Within DFT (PBE), Hf2Ag (space group I4/mmm) is found to have a cell volume per atom of 20.8 A^3/atom.
Within DFT-LDA, BaSrO2 (space group R-3m) (+2.25% [0001]/[11-20] shear strain) is found to have a computed minimum direct band gap of 2.235 eV.
CdZnTe2 (space group R3m) ((0001)-plane biaxial strain: -3.6%) was studied in DFT (PBE), where its lowest optical phonon frequency at Γ (imaginary shown as negative) equals 31.31 cm^-1.
VSn2 (space group P6422) (uniaxial [0001] strain of +3.6%, laterally clamped) was studied in PW91, where its mean density of states in a window of roughly ±0.2 eV centred on EF equals 0.644 states/eV per atom, its spin polarisation of the electronic states near the Fermi level equals 20.11 % and its maximum site-projected spin moment equals 0.777 μ_B.
MnCoNi6 (space group P4/mmm) was studied in DFT (PBE), where its mean density of states in a window of roughly ±0.2 eV centred on EF equals 1.138 states/eV per atom, its spin polarisation of the electronic states near the Fermi level equals -64.88 % and its maximum site-projected spin moment equals 3.284 μ_B.
ScGa3N4 (space group Pm-3m) ((110)-plane biaxial strain: +0.5%) was studied in GFN1-xTB (tight binding) (remark: without LO-TO splitting), where its highest optical phonon frequency at Γ equals 411 cm^-1.
A sheet of GaSe was studied in r2SCAN+D3(BJ), where its computed minimum direct band gap equals 2.688 eV.
Li2InGaO4 (space group C2/m) was studied in MACE-MPA-0 (machine-learned potential), where its lowest optical phonon frequency at Γ (imaginary shown as negative) equals 141.8 cm^-1.
Within PBE+D3(BJ), W3VS8 (space group Pmm2) (uniaxial [100] strain of +1.6%, laterally clamped) is found to have an average nearest-neighbor distance of 2.383 angstrom, a shortest V nearest-neighbour distance of 2.353 angstrom and a longest V–X distance (X = first-shell neighbor) of 2.362 angstrom.
Within PET-OMat-S+D3(BJ) (machine-learned potential), InGaSeTe (space group P-6m2) ((0001)-plane biaxial strain: -0.5%) is found to have a lowest optical phonon frequency at Γ (imaginary shown as negative) of 17.37 cm^-1.
Within MS2, a freestanding sheet of NbWS2Te2 is found to have a computed electronic band gap of 0.00 eV.
Within DFT (PBEsol), AlTaRuCo5 (space group Pmm2) is found to have a ρ_calc of 10.77 g/cm³, an average nearest-neighbor distance of 2.488 angstrom, a length of lattice vector a of 3.622 angstrom, a b-axis length of 3.629 angstrom, a lattice parameter c of 7.080 angstrom and an average Al-site bond length (12 nearest neighbors) of 2.517 angstrom.
Within rigid-ion Morse (force field), Ba3Zr2SnO9 (space group P4/mmm) (at 4 GPa) is found to have a cell volume per atom of 14.2 A^3/atom.
Within DFT (PBE), LuGaO3 (space group C2/m) is found to have a length of lattice vector a of 11.35 angstrom, a b-axis length of 3.230 angstrom, a lattice parameter c of 6.966 angstrom, a ρ_calc of 7.887 g/cm³, an average nearest-neighbor distance of 2.005 angstrom and a conventional-cell β of 105.2 °. In experiments on LuGaO3 (phase not stated), the density is 8.8 g/cm³.
Within DFT (PBEsol), cubic Cs3Sb (space group Fm-3m) (uniaxial [110] strain of +2.4%, laterally clamped) (remark: doubtful) is found to have a harmonic mean of the directional hole effective masses of 0.660 mₑ.
Within PET-OMat-S (machine-learned potential), Pb3Cd3S2Se4 (space group P4mm) is found to have an E_f of -0.48 eV atom⁻¹.
ZrSnSe4 (space group P2/m) was studied in DFT-LDA, where its mean density of states in a window of roughly ±0.2 eV centred on EF equals 0.272 states/eV per atom.
Within SevenNet-l3i5 (machine-learned potential), MnPtNi2 (space group Pmmm) (remark: not the ground state) is found to have a lowest optical phonon frequency at Γ (imaginary shown as negative) of 68.62 cm^-1.
Within DFT-LDA, ZrPtS2Se2 (space group Pm) is found to have a computed electronic band gap of 0.24 eV.
Fe8PtNi3 (space group P-3m1) (+1.5% uniaxial strain along [0001], other dimensions held) was studied in DFT (PBEsol), where its magnetic moment equals 1.92 μB per atom.
A sheet of Ge2SiP3 was studied in HSE06@PBE, where its computed minimum direct band gap equals 2.461 eV.
A sheet of Hf3SSe5 was studied in DFT (PBE), where its ionization potential (IP) equals 5.45 eV.
InS (space group P63mc) was studied in DFT (PBEsol), where its ρ_calc equals 4.531 g/cm³, its average nearest-neighbor distance equals 2.624 angstrom, its length of lattice vector a equals 3.910 angstrom, its lattice parameter c equals 8.132 angstrom and its closest interatomic contact involving indium equals 2.624 angstrom. In the lab, InS (Pnnm) shows a density of 5.18 g/cm³.
Within MACE-MPA-0 (machine-learned potential), Zn2HgS2Se (space group P3m1) is found to have a Voigt–Reuss–Hill shear modulus of 20.55 GPa, a Young's modulus (Voigt–Reuss–Hill average) of 54.72 GPa, an elastic stiffness constant C11 of 81.90 GPa, an elastic stiffness constant C12 of 33.46 GPa, an elastic stiffness constant C13 of 38.01 GPa and an elastic stiffness constant C33 of 110.6 GPa.
Within PET-OMat-S (machine-learned potential), D022-TiGa3 (uniaxially strained by -3% along [110]) is found to have a total energy per atom referenced to zero strain of 9.948 meV/atom and a uniaxial stress (tension positive) of -7.194 GPa.
Within mBJ, CdZnS2 (space group P-4m2) (cell parameters taken from CdZnSe2) is found to have a computed electronic band gap of 2.82 eV.
IrCuAl (space group P3m1) (on the lattice of CoCuAl) was studied in DFT (PBEsol), where its mean density of states in a window of roughly ±0.2 eV centred on EF equals 0.446 states/eV per atom and its mean Fermi speed equals 5.640 10⁵ m/s.
antiperovskite Mn3AlC (cell parameters taken from Mn3ZnC) was studied in PW91, where its magnetic moment equals 0.86 μB per atom. As measured, unstrained Mn3AlC (Pm-3m) has a saturation moment per atom of 0.726 μB (powder, 77 K, Faraday balance).
Within r2SCAN+D3(BJ), BiTeI (space group P63mc) is found to have a cell volume per atom of 38.7 A^3/atom.
W2S3Te (space group Pmc21) was studied in PBE+D3(BJ) (remark: without LO-TO splitting), where its highest optical phonon frequency at Γ equals 412 cm^-1.
Within DFT (PBEsol), rock-salt ZnO (uniaxially strained by +1% along [110]) (remark: without LO-TO splitting) is found to have a highest optical phonon frequency at Γ of 255 cm^-1. Measurements on unstrained ZnO (P63mc) find a highest zone-centre phonon of 551.7 cm⁻¹ (single crystal, 10 K, inelastic neutron scattering).
HfMoSi2 (space group Pmm2) was studied in DFT (PBE), where its mean density of states in a window of roughly ±0.2 eV centred on EF equals 0.451 states/eV per atom and its mean Fermi speed equals 5.412 10⁵ m/s.